Calculated properties

Crystal	Symmetry	System	experiment	Theory	Remark	Calculated lowest direct band-gap energy E<sub>dir</sub> [eV]
trigonal CdGeSb₂Te₅	P3m1, No. 156	-	-	HSE06	doubtful: the step to a band edge, which was taken from another method's bands, may not hold here	0.605
Na<sub>4</sub>GeO<sub>3</sub>	#9	at the lattice parameters of Na<sub>4</sub>SnO<sub>3</sub>	-	LDA	-	1.987
Ti<sub>2</sub>O<sub>3</sub>	#166	under 6 GPa	-	B3PW91	doubtful: the step to a band edge, which was taken from another method's bands, may not hold here	2.278
In4GaAlAs6	P3m1	+2.4% biaxial strain in the (0001) plane, other dimensions held	-	SCAN	doubtful: the gap is so narrow that the bands may be crossed or inverted	0.106
InGaAlSb<sub>3</sub>	#156	-	-	r2SCAN	-	0.224
cubic BAs	F-43m	-	smallest direct gap 4.12 eV (298 K, ellipsometry)	HSE06	-	4.099
Ga<sub>2</sub>AlP<sub>2</sub>Sb	#156	-	-	SCAN	doubtful: the gap is so narrow that the bands may be crossed or inverted	0.084
WS<sub>2</sub>	-	2D sheet	-	PBE	-	1.823
Ta<sub>2</sub>O<sub>5</sub>	#65	under biaxial strain of +2% in the (100) plane	unstrained Ta2O5 (Amm2): band gap 4.0 eV (powder, diffuse reflectance)	GW (G₀W₀@PBE)	-	3.850
wurtzite Si<sub>0.5</sub>Ge<sub>0.5</sub>	-	under biaxial strain of +1.5% in the (0001) plane	-	PBE0	-	1.539
orthorhombic Mg₃SSeTe	Imm2, No. 44	-	-	HSE06@PBE	-	2.898
ScGe<sub>2</sub>SbTe<sub>5</sub>	#156	-	-	LDA	-	0.280